Simulation summary

Formula & Space group & Case & Theory & Remark & Result & measured \\
\hline
strontium scandium oxide (Sr$_{2}$Sc$_{2}$O$_{5}$) & P4/mmm & -1% uniaxial strain parallel to [100] & SCAN+rVV10 & - & volume 14.4 Å³/atom & - \\
Fe3Si & Fm-3m & +2.4% uniaxial strain along [001], other dimensions held & PET-OMat-S (machine-learned potential) & - & energy relative to the unstrained cell 4.539 meV/atom; uniaxial stress, positive in tension 5.423 GPa & - \\
intermetallic Pd$_{2}$Cu$_{3}$Ni$_{2}$ & R3m & - & EAM (force field) & - & volume 12.7 Å³/atom & - \\
Cu$_{2}$GeS$_{2}$Se$_{2}$Zn & Fmm2 & - & r2SCAN0 & - & computed smallest direct gap 2.181 eV & Cu2GeS2Se2Zn (alloy, I-4): band gap = 1.69 eV (film, external quantum efficiency edge) \\
copper silver vanadium oxide (CuAg$_{3}$V$_{4}$O$_{12}$) & Immm & +3% (001) biaxial strain, out-of-plane dimension fixed & PBEsol & - & mean distance to the nearest neighbour 2.004 Å; shortest distance from Cu to its first shell of neighbours 2.059 Å; longest distance from Cu to its first shell of neighbours 2.059 Å & - \\
HfI$_{2}$S$_{2}$ & P$\bar{1}$ & - & rev-vdW-DF2 & - & formation energy -1.18 eV/atom & - \\
magnesium gallium oxide (MgGa$_{2}$O$_{4}$) & Cmce & - & PBEsol & - & formation energy -2.17 eV/atom & - \\
intermetallic FeAuPdMn & I$\bar{4}$m2 & - & PBEsol & - & volume 14.1 Å³/atom & - \\
strontium copper oxide (SrCu$_{2}$O$_{4}$) & I4$_{1}$/a & - & r²SCAN & - & onset of strong absorption (10 per μm) 1.467 eV; reflectance at 589 nm 33.42 %; refractive index at 589 nm 3.365; extinction coefficient at 589 nm 1.079; refractive index at 193 nm 1.516; extinction coefficient at 193 nm 0.321 & - \\
barium calcium osmium oxide (Ba$_{2}$CaOsO$_{6}$) & I4/m & - & PBEsol & not the ground state; doubtful: the cell's symmetry or starting geometry may have kept it from a lower structure & mean distance to the nearest neighbour 2.149 Å & - \\
C24H12Cl4N4O2S8 & P-1 & at 3 GPa & rVV10 & - & density of states within about 0.4 eV of the Fermi level 0.072 states/eV per atom & - \\
rubidium lithium selenide (RbLiSe) & P4/nmm & - & PBE0@PBE & - & computed smallest direct gap 4.163 eV & - \\
Ca$_{2}$GeN$_{4}$Si$_{3}$Sr$_{2}$ & Pm & - & MS-B86bl & - & density of states within about 0.4 eV of the Fermi level 0.185 states/eV per atom & - \\
BaP$_{10}$Si$_{7}$ & P1 & biaxial ε$_{∥}$ = +0.8%, (001) plane & LMBJ & - & computed band gap 1.24 eV & - \\
MgScIr4 & F-43m & - & r²SCAN & - & bulk modulus 226 GPa & - \\
SrIn2O4 & Ama2 & +1.5% biaxial strain in the (001) plane & PBEsol & - & hole mass (harmonic mean over directions) 1.190 m_e; energy relative to the unstrained cell 2.281 meV/atom; mean in-plane stress, positive in tension 1.411 GPa & - \\
O$_{6}$Se$_{2}$Zr & P$\bar{3}$m1 & - & SCAN+rVV10 & doubtful & electron effective mass 1.01 m_e & - \\
HfSi6C3Ge4 & R3m & - & PBEsol & - & formation energy 0.23 eV/atom & - \\
CdHg3Zn4Se8 & P3m1 & +1.6% biaxial strain in the (10-10) plane, other dimensions held & HSE06 & - & computed band gap 0.59 eV & - \\
hafnium selenide (HfSe$_{2}$) & P6$_{3}$/mmc & - & LDA (VWN) & doubtful: it includes the strain energy of another functional's geometry & energy relative to the Pnma structure 19.52 meV/atom & - \\
C$_{20}$H$_{8}$S$_{2}$ & P2$_{1}$/c & pressure: 3 GPa & rVV10 & - & lowest optical phonon at the zone centre (negative if imaginary) 29.87 cm⁻¹ & - \\
La2MnCuSi4 & Amm2 & - & MS-B86bl & - & computed band gap 0.00 eV & - \\
zinc copper oxide (Zn$_{7}$CuO$_{8}$) & P4/mmm & biaxial ε$_{∥}$ = +2%, (110) plane & PBEsol & - & magnetic moment 0.03 μB/atom & - \\
BiK$_{2}$O$_{4}$Sb & C2 & - & PBEsol & - & formation energy -1.48 eV/atom & - \\